Task: estimate the DFT (PBEsol) result for HfNiGe (F-43m).
Answer: mean atomic volume 16 Å³ per atom

Measurements on LaScO3 (Pnma) find a volume of 13.31 Å³/atom (diffraction).
Task: estimate the MACE-MPA-0 (machine-learned potential) result for trigonal lanthanum scandate (LaScO3) (#156).
Answer: mean atomic volume 14 Å³ per atom

Task: estimate the SevenNet-l3i5 (machine-learned potential) result for orthorhombic O6PbSrTi2 (#38).
Answer: mean atomic volume 13 Å³ per atom

Experimentally, SnSe (Fm-3m) has a volume of 27.27 Å³/atom (diffraction).
Q: What does r²SCAN+rVV10 give for orthorhombic tin selenide (#62)?
A: The mean atomic volume is 27 Å³ per atom.

Q: What does GFN1-xTB (tight binding) give for monoclinic Pb5Se3Te2 (#12) (under biaxial strain of -0.5% in the (001) plane)?
A: The mean atomic volume is 27 Å³ per atom.

Task: estimate the DFT (PBE) result for monoclinic Ge5SiSn6 (#8).
Answer: mean atomic volume 30 Å³ per atom

Q: What does DFT (PBE) give for B2 CoAl (Pm-3m) (+4.5% uniaxial strain along [111])?
A: The mean atomic volume is 12 Å³ per atom.

Q: What does DFT (PBEsol) give for orthorhombic diiron carbide (Fe2C) (#58) (spin polarisation off)?
A: The mean atomic volume is 9 Å³ per atom.